Computed values

ZnSiAs2 [R3m], Ga substituting for Zn, 1 in 7 | PET-MAD-S 1.6 (machine-learned potential) | energy of substitution -0.07 eV
ScAuSi [P-6m2], (11-20) surface, 8.4 Å film | DFT (PBEsol) | DOS near EF (about ±0.2 eV) 0.572 states/eV per atom
GeAs3 [Im-3m] | DFT (PBE) | mass per unit volume 6.109 g/cc | avg. NN distance rNN 2.724 Å | lattice parameter a 5.448 Å | average distance d_avg from Ge to the 6 nearest atoms 2.724 Å | average distance d_avg from As to the 6 nearest atoms 2.724 Å
MoReS4 [Pm], 2D form, 1 layer | rev-vdW-DF2 | cleavage energy 0.47 J m⁻²
1T-titanium diselenide | WC | calculated bandgap energy 0.00 eV [experiment: band gap = 0.08 eV (1T, normal (undistorted) phase, single crystal, ARPES)]
Bi2ScSbSe2Te4 [Pm] | SevenNet-0+D3(BJ) (machine-learned potential) | bulk modulus B0 37 GPa
ScTaB4 [Pmmm], neutral Sc-site vacancy (V_Sc), 24-atom cell | DFT (PBEsol) | DOS near EF (about ±0.4 eV) 0.173 states/eV per atom
YNbSe4 [P2/m] | r2SCAN meta-GGA | DOS near EF (about ±0.4 eV) 0.189 states/eV per atom
CoPtNi [P3m1], (11-20) surface, 5.2 Å film | DFT (PBEsol) | surface energy 2.40 J m⁻²
SrRuO3 [I4/mcm], N substituting for O (6-fold site), 16.7% N | r2SCAN meta-GGA | lattice parameter a 5.641 Å | cell parameter along the c axis 7.627 Å | average distance from the dopant site to its 2 nearest neighbors 1.789 Å | relative variation of the volume per atom -0.422 %
L12 TiPd3, (111) surface, 4.5 Å film | MACE-MPA-0 (machine-learned potential) | surface energy 1.40 J m⁻²
YInH6O6 [P-6] | SevenNet-l3i5+D3(BJ) (machine-learned potential) | bulk modulus B0 60 GPa
body-centered tetragonal indium | LDA (VWN)+SOC | DOS near EF (about ±0.2 eV) 0.469 states/eV per atom | mean Fermi speed 14.52 10⁵ m/s
BiSbBr6 [R3], 2D form, 1 layer | PBE+D3(BJ) | calculated minimum direct band gap 2.677 eV
CdI2-type magnesium iodide, 2D form, 3 layers | LDA+SOC | E_vac − E_CBM 3.11 eV
AlCu [P-6m2] | DFT (PBEsol) | heat of formation -0.13 eV per atom [experiment: AlCu (η2, C2/m): formation enthalpy = -39.9 kJ/mol]